DFT results

Compound & Symmetry & Case & measured & Functional & Remark & Result \\
\hline
YNa$_2$KCl$_6$ & R3 & Te at the Cl position ($\mathrm{Te_{Cl}}$) (site 1 of 2), substituted fraction x = 1/18 & - & RS-DDH & doubtful & calculated widest gap near the Fermi level 3.380 eV \\
La2NiRuO6 & P21/c & Fe substituting for Ni, 1 in 4 & - & HSE & - & calculated widest gap near the Fermi level 0.519 eV; calculated gap between filled and empty levels 0.519 eV; net spin moment of the cell 18 μB; largest spin moment on one atom 4.101 μB \\
Zn$_4$Mg$_3$O$_7$ & R3 & neutral Mg vacancy ($\mathrm{V_{Mg}}$), 28-atom supercell & - & mTASK & - & calculated widest gap near the Fermi level 3.465 eV; calculated gap between filled and empty levels 0.000 eV \\
In4Al3P4As3 & Cm & Sb substituting for P (site 3 of 4), 1 in 12 & - & r2SCAN+rVV10 & - & calculated widest gap near the Fermi level 1.273 eV; calculated gap between filled and empty levels 1.273 eV \\
ordered In$_{0.25}$Ga$_{0.75}$S & R3m & neutral interstitial S ($\mathrm{S_{i}}$), 32-atom supercell & - & HISS & - & calculated widest gap near the Fermi level 2.221 eV; calculated gap between filled and empty levels 2.221 eV \\
α-Ga$_4$GeO$_8$ & C2/m & - & - & N12 & - & calculated widest gap near the Fermi level 2.592 eV; calculated gap between filled and empty levels 2.592 eV \\
CsCaI$_3$ (cesium calcium iodide) & R-3c & neutral interstitial I ($\mathrm{I_{i}}$), 30-atom supercell & - & DD-r2SCANH & doubtful: the cell, or its vacuum, may be too small for this result & calculated widest gap near the Fermi level 3.099 eV; calculated gap between filled and empty levels 2.474 eV; largest spin moment on one atom 0.411 μB \\
Mo$_3$S$_5$Te & - & neutral S vacancy ($\mathrm{V_{S}}$) (site 4 of 5) in a sheet, 27-atom supercell & - & GFN1-xTB (tight binding) & - & calculated widest gap near the Fermi level 0.896 eV; calculated gap between filled and empty levels 0.896 eV \\
V$_2$Ta$_2$SrO$_{11}$ & Cm & - & - & r²SCAN & - & calculated widest gap near the Fermi level 3.172 eV; calculated gap between filled and empty levels 3.172 eV \\
TlAgNa$_2$F$_6$ & R3 & neutral Tl vacancy ($\mathrm{V_{Tl}}$), 40-atom supercell & - & evGW@r2SCAN & - & calculated widest gap near the Fermi level 5.344 eV; calculated gap between filled and empty levels 5.344 eV \\
In3N2P & R3 & - & - & CAM-B3LYP & - & calculated widest gap near the Fermi level 2.823 eV; calculated gap between filled and empty levels 2.823 eV \\
BiAgBaTe$_3$ & P2$_1$/m & Se at the Te position ($\mathrm{Se_{Te}}$) (6-fold site), Se doping level: 8.33% & - & DD-RSH-CAM & - & calculated widest gap near the Fermi level 1.565 eV; calculated gap between filled and empty levels 1.565 eV \\
RuC$_4$O$_4$ (ruthenium tetracarbonyl) & Ibam & - & - & r²SCAN & - & calculated widest gap near the Fermi level 2.446 eV; calculated gap between filled and empty levels 2.446 eV \\
zinc-blende ZnS & F-43m & Ir substituting for Zn, 1 in 16 & undoped ZnS (sphalerite, F-43m): band gap 3.54 eV (298 K) & GGA-PBEsol & - & calculated widest gap near the Fermi level 0.445 eV; calculated gap between filled and empty levels 0.445 eV \\
CdHgTe2 & P3121 & - & - & HSE & - & calculated widest gap near the Fermi level 1.449 eV; calculated gap between filled and empty levels 1.449 eV \\
LaNa$_2$SbTe$_4$ & P2/m & neutral La antisite on the Na site ($\mathrm{La_{Na}}$) (site 1 of 2), 32-atom supercell & - & HSE & - & calculated widest gap near the Fermi level 1.486 eV; calculated gap between filled and empty levels 0.000 eV \\
ordered Mg$_{0.25}$Cd$_{0.5}$Zn$_{0.25}$Se & P-42m & neutral Se vacancy ($\mathrm{V_{Se}}$), 32-atom supercell & - & r2SCAN+rVV10 & - & calculated widest gap near the Fermi level 1.941 eV; calculated gap between filled and empty levels 1.941 eV \\
Ba3In2P4 & C2/c & Ga substituting for In, 1 in 8 & - & HSE & - & calculated widest gap near the Fermi level 1.830 eV; calculated gap between filled and empty levels 1.830 eV \\
BeRbI$_3$ & C2/m & - & - & HISS & - & calculated widest gap near the Fermi level 5.322 eV; calculated gap between filled and empty levels 5.322 eV \\
ordered RbNa$_{0.5}$Li$_{0.5}$Te & P-4m2 & neutral Na antisite on the Li site ($\mathrm{Na_{Li}}$), 24-atom supercell & - & GGA-PBEsol & - & calculated widest gap near the Fermi level 2.114 eV; calculated gap between filled and empty levels 2.114 eV \\
LiNbO3-type zinc metagermanate & - & Rh at the Zn position ($\mathrm{Rh_{Zn}}$), substituted fraction x = 1/8 & - & HSE & - & calculated widest gap near the Fermi level 2.366 eV; calculated gap between filled and empty levels 0.000 eV \\
Ta$_2$ThO$_7$ & P-1 & - & - & HSE & - & calculated widest gap near the Fermi level 4.271 eV; calculated gap between filled and empty levels 4.271 eV \\
α-magnesium sesquicarbide & - & Ga at the Mg position ($\mathrm{Ga_{Mg}}$), substituted fraction x = 1/12 & - & HSE & - & calculated widest gap near the Fermi level 1.845 eV; calculated gap between filled and empty levels 0.000 eV \\
orthorhombic vanadium pentoxide & Pmmn & Al at the vanadium position ($\mathrm{Al_{V}}$), substituted fraction x = 1/8 & undoped V2O5 (Pmmn): optical gap 2.31 eV (powder, diffuse reflectance) & RS-DDH & - & calculated widest gap near the Fermi level 3.007 eV; calculated gap between filled and empty levels 3.007 eV; net spin moment of the cell 2 μB; largest spin moment on one atom 1.478 μB \\
LiCu3TiTe4 & P-43m & Bi substituting for Te, 1 in 16 & undoped LiCu3TiTe4 (P-43m): band gap 1.34 eV (powder, diffuse reflectance) & r²SCAN & - & calculated widest gap near the Fermi level 0.962 eV; calculated gap between filled and empty levels 0.000 eV \\
Be2Zn3SSe4 & I-4m2 & As substituting for S, 1 in 5 & - & GGA-PBEsol & doubtful: the moment doesn't fit the electron count, so bands are partly filled on this k-mesh & calculated widest gap near the Fermi level 1.561 eV; calculated gap between filled and empty levels 0.000 eV \\
GaNbO$_4$ (gallium niobate) & I4$_1$md & neutral Nb antisite on the Ga site ($\mathrm{Nb_{Ga}}$), 36-atom supercell & - & HSE & - & calculated widest gap near the Fermi level 2.303 eV; calculated gap between filled and empty levels 1.169 eV \\
rocksalt cadmium selenide & - & Li at the Cd position ($\mathrm{Li_{Cd}}$), substituted fraction x = 1/16 & undoped CdSe (P63mc): band gap 1.74 eV (300 K) & HSE & - & calculated widest gap near the Fermi level 0.337 eV; calculated gap between filled and empty levels 0.000 eV \\
wolframite-type scandium tantalate & P2/c & - & - & SCAN0 & - & calculated widest gap near the Fermi level 6.866 eV; calculated gap between filled and empty levels 6.866 eV \\
Sn$_2$ZnBeAs$_4$ & I-4 & Bi at the Sn position ($\mathrm{Bi_{Sn}}$) (site 1 of 2), substituted fraction x = 1/10 & - & HSE & doubtful: a hybrid seldom loses a moment, so this one has probably kept a false state from its start & calculated widest gap near the Fermi level 0.739 eV; calculated gap between filled and empty levels 0.000 eV; net spin moment of the cell 0.000 μB; largest spin moment on one atom 0.000 μB \\
MgS (magnesium sulfide) & Pmmn & - & - & HSEsol & - & calculated widest gap near the Fermi level 4.314 eV; calculated gap between filled and empty levels 4.314 eV \\
ordered In$_{0.5}$Al$_{2.5}$N$_2$As & R3 & Zn at the Al position ($\mathrm{Zn_{Al}}$) (site 2 of 3), substituted fraction x = 1/10 & - & DD-RSH-CAM & doubtful & calculated widest gap near the Fermi level 0.803 eV; net spin moment of the cell 1 μB \\